perovskite YFeO3: calculated and measured properties

Néel temperature: calculated: r²SCAN 610 K | measured: 644 K
Density: calculated: PBE 5.61 g/cm³; r²SCAN+U 5.67 g/cm³; r²SCAN 5.71 g/cm³; r²SCAN+rVV10 5.76 g/cm³; HSE06 5.72 g/cm³; PBEsol 6.112 g/cm³ | measured: 5.667 g/cm³ (perovskite, from unit-cell volume)
Transverse speed of sound: calculated: r²SCAN+U 4.01 km/s | measured: 4.1 km/s (single crystal, 298 K); 4000 m/s, or 4 km/s
Longitudinal speed of sound: calculated: r²SCAN+U 7.45 km/s | measured: 6.9 km/s (single crystal)
Volume: calculated: HSEsol 10.93 Å³/atom; HSE06 11.2 Å³/atom; revPBE 11.67 Å³/atom; PBE 11.42 Å³/atom; BLYP 11.8 Å³/atom; LDA 9.81 Å³/atom; PBE+U 11.58 Å³/atom; r²SCAN+D3 11.13 Å³/atom; r²SCAN 11.21 Å³/atom; PBE0 11.2 Å³/atom; rev-vdW-DF2 11.19 Å³/atom; PBEsol 10.96 Å³/atom; r²SCAN+rVV10 11.12 Å³/atom; revTPSS 11.23 Å³/atom | measured: 11.19 Å³/atom (diffraction)
Band gap: calculated: mBJ, on the r²SCAN+U structure 2.63 eV; PBEsol 0.37 eV; GLLB-SC, on the r²SCAN+U structure 5.39 eV; PBE+D3 0.54 eV; TASK, on the r²SCAN+U structure 2.46 eV; PBE0 4.41 eV; vdW-DF3-opt2 0.45 eV; PBE 0.58 eV; revPBE 0.72 eV; GW (G0W0 from r²SCAN) 2.93 eV; HSE06 3.63 eV; PBE+U 2.10 eV; r²SCAN 1.66 eV; TM 0.32 eV | measured: 2.58 eV (indirect, n-type); 2.6 eV (n-type)